Calculated properties

Crystal  Space group  Case  measured  Theory  Remark  Result
Ag7Pt  Fm-3m  -  -  MS2  -  volume 16.4 Å^3/atom
ordered Zr0.25Ti0.75  Cmcm  -  -  r2SCAN  -  volume 18.9 Å^3/atom
layered LiMoO2  R-3m  -  -  HSE06  without LO-TO splitting  ω_max(Γ) 680 1/cm
Ir3CuAl4  P4/mmm  -  -  PBEsol  -  average DOS within approximately ±0.2 eV of the Fermi level 0.220 states/eV per atom; G_Hill 108.7 GPa; Hill-averaged Young's modulus 278.3 GPa; elastic stiffness constant C11 350.9 GPa; elastic stiffness constant C12 140.9 GPa; elastic stiffness constant C13 159.7 GPa
ordered Mg0.25Cd0.5Zn0.25S  P-42m  in the MgCd2ZnSe4 lattice  -  TASK  -  calculated minimum direct energy gap 3.013 eV
ordered In0.25Al0.75P0.25Sb0.75  R3m  uniaxial [11-20] strain of -2%  -  PET-OMAD-S+D3(BJ) (machine-learned potential)  without LO-TO splitting  ω_max(Γ) 426 1/cm
ordered ZnCl1.5Br0.5  Pmm2  -  -  rVV10  -  volume 25.2 Å^3/atom
ordered TlO3Br0.5Cl0.5  R3m  -  -  HSE06+BSE  -  binding energy Eb of the lowest-energy direct exciton 1.433 eV; lowest bright exciton energy 4.530 eV; BSE refractive index at 589 nm 2.076
CaGe2Te3  Immm  -  -  HLE17  -  calculated energy gap 1.16 eV
Mg2Y  I4/mmm  -  Mg2Y (P63/mmc): formation enthalpy -42.61 kJ/mol, or -0.1472 eV/atom (calorimetry)  HSE06  -  E_f -0.08 eV atom⁻¹
Sr2BaGa  P4mm  -  -  PBEsol  -  volume 41.2 Å^3/atom
Pt3Au  P4/mmm  -  -  r2SCAN  -  basal-plane ρλ 5.658 10⁻¹⁶ Ω m²; ρ0 × λ (∥ c) 6.726 10⁻¹⁶ Ω m²